DFT results

HSE predicts that Bi substituting for Te (4-fold site) in MoSn3S4Te4 (Cm) (1 in 8) (remark: doubtful: the cells may differ in a second way, such as a distortion that only some of them made, so their differences needn't come from the stated change) has a DOS within ~0.4 eV of EF of 0.269 states/eV per atom.
HSE12 gives a (110) surface slab of FeP4 (about 9 Å thick, with Sb for the outermost P) a calculated direct band gap of 1.676 eV.
LDA gives the La2AgSi3 (11-20) surface (P-6m2, #187) (6.3 Å film) a work function of 4.01 eV.
vdW-DF3-opt2 predicts that a Sn substitutional on Pb (Sn(Pb)) in BaPbHf2O6 (Amm2, #38) (1 in 4) has a calculated max. energy gap near EF of 3.253 eV and a calculated energy gap between occupied and unoccupied states of 3.253 eV.
HSE gives S substituting for Sb in In7As5Sb2 (C2/m) (1 in 4) a substitution energy E_sub of -1.53 eV.
LDA predicts that Sr5Ga2 (C2/c) has a calculated Eg of 0.00 eV.
PBE0@PBE predicts that a sheet of InS has a CBM depth below vacuum of 3.94 eV.
GGA-PBEsol gives the (010) surface of Rb2PdO2 (Cmc21) (22.3 Å film) a VBM depth below vacuum of 1.84 eV.
AM05 predicts that Sc2AsO (R-3m, #166) has a DOS within ~0.4 eV of EF of 0.393 states/eV per atom.
HSE predicts that Mg3Y4Co2 (P2/m, #10) has a DOS within ~0.4 eV of EF of 0.565 states/eV per atom.
HSE gives a neutral Mg-site vacancy (V(Mg)) in MgPd2Cu (P4/mmm, #123) (32-atom cell) a DOS within ~0.4 eV of EF of 0.174 states/eV per atom.
vdW-DF-cx gives a neutral K-on-Na antisite (site 2 of 2) in KNa2AsI6 (R3) (40-atom cell, from the pure elements) (remark: doubtful: it includes the strain energy of another functional's geometry) a defect formation energy of -0.44 eV.
LDA gives the In4GaPAs4 (010) surface (Cm, #8) (8.4 Å film) (remark: doubtful: it includes the strain energy of another functional's geometry) a surface formation energy of 0.67 J m⁻².
HSE gives a Co substitutional on Cd (Co(Cd)) in wurtz-stannite Cu2CdSiS4 (1 in 4) a substitution energy E_sub of -0.21 eV.
GGA-PBEsol predicts that Ta3V2Mo3 (Immm, #71) has a lowest zone-center optical phonon frequency (negative if imaginary) of 92.35 1/cm.
N12 predicts that the ordered Hg0.6Zn0.4Te (11-20) surface (R3m, #160) (4.5 Å film) has a CBM depth below vacuum of 3.29 eV.
GGA-PBEsol predicts that Pd5Sn (Cmme) has a B0 of 188 GPa.
LDA gives Cs2AgCuO4 (Amm2, #38) (remark: doubtful) a hole conductivity effective mass (directional harmonic mean) of 2.104 m_e.
GGA-PBEsol gives CoPtCu5 (Cm) a total magnetic moment per atom of 0.22 μB/atom.
MACE-MPA-0+D3(BJ) (machine-learned potential) gives InAlTeS2 (Cm) a V/N of 25.0 Å³/atom.
r²SCAN gives a neutral Pt vacancy in Ta4Pt (I4/m) (25-atom cell, Ta-rich) a defect formation energy of 2.53 eV.
HISS predicts that an atomically thin sheet of Hf2TaSe3Te3 (Cm, #8) (1 layer) (remark: doubtful) has a work function of 4.79 eV.
GGA-PBEsol gives a neutral Na-site vacancy (V(Na)) in NaAlSi (P4/nmm, #129) (24-atom cell, from the pure elements) (remark: doubtful) a defect formation energy of 1.02 eV.
In the lab, bulk BiGaTeO6 (P312) shows a band gap of 3.49 eV (298 K, UV-vis diffuse reflectance). HSEsol+SOC gives the BiGaTeO6 (11-20) surface (P312, #149) (5.2 Å film) a calculated direct band gap of 3.685 eV.